{"compound": "Na2TlPSe4", "space_group": "I-42m", "system": "at 4 GPa", "method": "r2SCAN+SOC", "volume [Å³ per atom]": 24.7}
{"compound": "TaHfMo4", "space_group": "P-3m1", "method": "r2SCAN", "volume [Å³ per atom]": 16.7}
{"compound": "In3Al2GaSb6", "space_group": "P31m", "method": "HSE06", "volume [Å³ per atom]": 32.0}
{"compound": "GaS", "space_group": "R-3m", "method": "rVV10", "remark": "doubtful: it relaxed to a cell whose proportions differ from the given one's by over 8%", "volume [Å³ per atom]": 22.5, "lab value": "GaS (P63/mmc): volume = 21.57 Å³/atom (diffraction)"}
{"compound": "SnPbCd2SeTe3", "space_group": "Pm", "method": "MS0", "volume [Å³ per atom]": 33.9}
{"compound": "Y3LuCo4", "space_group": "Cm", "system": "external pressure of 5 GPa", "method": "HSEsol", "remark": "doubtful: it relaxed to a cell whose proportions differ from the given one's by over 8%", "volume [Å³ per atom]": 17.8}
{"compound": "Cd5Be3Se4Te4", "space_group": "R3m", "method": "PBEsol", "volume [Å³ per atom]": 26.6}
{"compound": "Rb2PdP2", "space_group": "Cmcm", "method": "r2SCAN", "volume [Å³ per atom]": 29.0}